Na5Cl4I in P4/mmm by PBE (remark: without LO-TO splitting) => maximum zone-center phonon frequency (no LO-TO splitting) 238 cm^-1
TaP (tantalum phosphide) in P-6m2, No. 187 by WC => formation energy from the elements -1.01 eV per atom
SiGe2N4 in I-42d, No. 122, -1% isotropic strain within the (001) plane by PBEsol => E(ε) − E(0) 1.965 meV atom⁻¹, mean in-plane stress σ∥ (positive = tensile) -2.782 GPa
indium gallium oxide (InGaO3) in R3c, No. 161 by r2SCAN => calculated Eg (direct) 2.507 eV; vs expt.: InGaO3 (β-Ga2O3 type, C2/m): band gap = 3.3 eV (approximate)
cadmium zinc selenide (CdZn2Se3) in P3m1, No. 156 by PET-OMAD-S (machine-learned potential) => single-crystal elastic constant C44 19.43 GPa, Voigt-Reuss-Hill Poisson ratio ν_VRH 0.326, polycrystalline longitudinal elastic wave velocity vl 3.975 km s⁻¹, transverse elastic wave velocity in the polycrystal 2.019 km s⁻¹, θD^el 232.8 K
scandium indium gallium oxide (Sc2InGaO6) in R3, No. 146 by MACE-MPA-0 (machine-learned potential) => incompressibility 167 GPa
NbP2 (niobium diphosphide) in I4/mmm, No. 139 by vdW-DF => electronic DOS in a window of about ±0.2 eV centered on the Fermi energy 0.443 states/eV per atom, Fermi velocity averaged over the Fermi surface 8.005 10⁵ m/s
K2Te3 (potassium tritelluride) in Pnma, No. 62, +2.25% isotropic strain within the (001) plane by PBE+D3(BJ) => E(ε) − E(0) 3.359 meV atom⁻¹, mean in-plane stress σ∥ (positive = tensile) 0.659 GPa
calcium gallium hydride (CaGa2H2) in P-3m1, No. 164 by PET-OMat-S (machine-learned potential) => incompressibility 47 GPa
Cu-Co-Pt-Ni compound CuCoPtNi in Pmmm, No. 47 by PBEsol => mean atomic volume 12.0 Å^3/atom
CdZn5S3Se3 in Cm, No. 8, -1.5% (001) biaxial strain, out-of-plane dimension fixed by PBEsol => hole effective mass mh* harmonically averaged over directions 0.331 m_0, E(ε) − E(0) 5.339 meV atom⁻¹, mean in-plane stress σ∥ (positive = tensile) -2.463 GPa
InSe, sheet, -1.5% biaxial strain in its plane by PBE+D3(BJ)+SOC => hole effective mass mh* harmonically averaged over directions 5.811 m_0
potassium silver oxide (KAg3O2) in P-3m1, No. 164 by revPBE => hole effective mass mh* harmonically averaged over directions 0.881 m_0
Mg3Zn3S4Se2 in Cm, No. 8, in the unit cell of Mg3Cd3S4Se2 by PBE0@PBE => calculated energy band gap 2.64 eV
B1-molybdenum mononitride in Fm-3m, No. 225 by r2SCAN => mean atomic volume 10.1 Å^3/atom; vs expt.: MoN (P63mc): volume = 10.01 Å³/atom (diffraction)
Sn5CdO6 in P4mm by r2SCAN+D3(BJ) => formation energy from the elements -1.30 eV per atom
ordered In0.5Al0.5N in R3m, No. 160, under uniaxial strain of -1.6% in the [0001] direction by PBE => electron band mass 0.12 m_0
Ge2Y2Te5 in P-3m1, No. 164, uniaxially strained by -1.5% along [1-100], zero transverse strain by PBE0@PBE => calculated Eg (direct) 1.859 eV
MgZn4S4Se in R3m, +0.75% uniaxial strain along [1-100] by LDA => electron band mass 0.16 m_0
Sc2CdSnO6 in P-6m2 by MACE-MPA-0+D3(BJ) (machine-learned potential) => formation energy from the elements -2.40 eV per atom
TlGaSeTe in Fmmm, +1.6% uniaxial strain along [100] by HSE06@PBE => calculated Eg (direct) 0.671 eV
scandium bismuth gallium oxide (ScBi2GaO6) in R-3, No. 148, -3% (0001) biaxial strain, out-of-plane dimension fixed by r2SCAN => calculated Eg (direct) 2.929 eV
gold palladium nickel silicide (Au2PdNiSi4) in Pm, No. 6 by MACE-MPA-0 (machine-learned potential) => mean atomic volume 15.1 Å^3/atom
scandium lutetium aluminum oxide (ScLu2AlO6) in R3, No. 146 by PBEsol => calculated Eg (direct) 4.561 eV